We ran BEEF-vdW on In₃BP₃As in No. 38 and found that its volume is 23 Å³ per atom.

We ran GAM on stannite SnHgCu₂S₄ and found that its formation energy is -0.2 eV per atom.

When VCs₂F₂I₄ in No. 139 is calculated with HSE, the theoretical band gap is 1.9 eV.

When B2 RuAl in Pm-3m (+1.6% biaxial strain in the (110) plane) is calculated with GGA-PBEsol, the theoretical band gap is 0.0 eV. When unstrained RuAl (Pm-3m) is measured, the band gap is 0 eV (metallic, no gap).